First-principles data

ordered Mg0.2Cd0.8Te [R3m] by hybrid DFT (HSE06) → calculated minimum direct band gap 1.718 eV
LiAlO2 (lithium aluminum oxide) [I41/amd], (110) slab, d_slab = 5.5 Å by GW (G0W0 from r²SCAN) (remark: doubtful) → calculated minimum direct band gap 7.010 eV
TaWN2(11-20) [P3m1], d_slab = 7.5 Å by hybrid DFT (HSE06) (remark: doubtful: the cells may differ in a second way, such as a distortion that only some of them made, so their differences needn't come from the stated change) → calculated minimum direct band gap 0.170 eV
ordered Sr0.8Ca0.2Te(110) [I4/mmm], d_slab = 13.1 Å by DFT-LDA → calculated minimum direct band gap 2.072 eV
CaRhBi(100) [Pnma], d_slab = 3.6 Å by hybrid DFT (HSE06) → calculated minimum direct band gap 0.648 eV
ScIn2N3(11-20) [P3m1], d_slab = 5.2 Å by hybrid DFT (HSE06) → calculated minimum direct band gap 1.627 eV
Li2SrSnSe4 [I-42m], (100) surface, 10.5 Å film by hybrid DFT (HSE06) → calculated minimum direct band gap 2.929 eV
Sc2InN3 [Pmmn] by hybrid DFT (HSE06) → calculated minimum direct band gap 2.121 eV
In5P2As3 [I-4m2], (100) surface, 4.2 Å film by hybrid DFT (HSE06) → calculated minimum direct band gap 2.236 eV [experiment: In5P2As3 (alloy, F-43m): band gap 0.79 eV (film, 77 K, photoluminescence)]
CsRbTe3 [Cmc21] by DFT (PBEsol) → calculated minimum direct band gap 0.573 eV
Sr3SiCl2(010) [Immm], d_slab = 13.2 Å by TM → calculated minimum direct band gap 0.326 eV
KBiO2 [C2/c] by hybrid DFT (HSE06) → calculated minimum direct band gap 2.872 eV
In3SeF7 [P3m1] by HSE06+D3 → calculated minimum direct band gap 4.027 eV
AgAlS2 (silver aluminium sulfide) [Pna21], (010) slab, d_slab = 11.8 Å by HISS → calculated minimum direct band gap 3.781 eV [experiment: bulk AgAlS2 (I-42d): band gap 3.13 eV (single crystal, room-temperature gap)]
SrYCuSe3 [P21/m], (001) surface, 8.7 Å film by DFT (PBEsol) → calculated minimum direct band gap 1.135 eV
Cs2AgAuCl2Br4(100) [I4/mmm], d_slab = 11.3 Å by hybrid DFT (HSE06) → calculated minimum direct band gap 1.950 eV
Sn4PtS10 [C2/m], sheet, 1 layer by N12 → calculated minimum direct band gap 1.646 eV
Li3YAs2(11-20) [P-3m1], d_slab = 12.6 Å by HSEsol → calculated minimum direct band gap 1.703 eV
ordered Hf0.4Zr0.6Se2 [C2/m] by TASK → calculated minimum direct band gap 1.241 eV
SrO (strontium oxide) [P63/mmc], (10-11) slab, d_slab = 6.0 Å by DFT (PBEsol) → calculated minimum direct band gap 1.799 eV [experiment: bulk SrO (NaCl type, Fm-3m): smallest direct gap 5.79 eV (single crystal, 2 K, direct gap at X point)]
InSbSe2(10-10) [R-3m], d_slab = 9.6 Å by HSE12s → calculated minimum direct band gap 0.429 eV
Cu2CdSiS3Se(010) [Cm], d_slab = 7.7 Å by r²SCAN+D3(BJ)-ATM → calculated minimum direct band gap 1.893 eV
NaScS2(11-20) [R-3m], d_slab = 3.7 Å by HISS → calculated minimum direct band gap 4.446 eV
ordered In0.2Ga0.8As(010) [Cm], d_slab = 6.1 Å by BEEF-vdW → calculated minimum direct band gap 0.815 eV [experiment: In0.2Ga0.8As (alloy, F-43m): band gap 1.13 eV (film, 300 K, direct, epitaxial single crystal on (100) GaAs, n = 1e17 to 1e18 cm-3, electroreflectance)]